According to r2SCAN+U, BiO₄Ru [#14] has an enthalpy of formation of -1.1 eV/atom.
At the DFT (r2SCAN) level, calcium pyroniobate [#33] shows an enthalpy of formation of -3.2 eV/atom. As measured, Ca2Nb2O7 (P21) has a formation enthalpy of -3346 kJ/mol (298.15 K).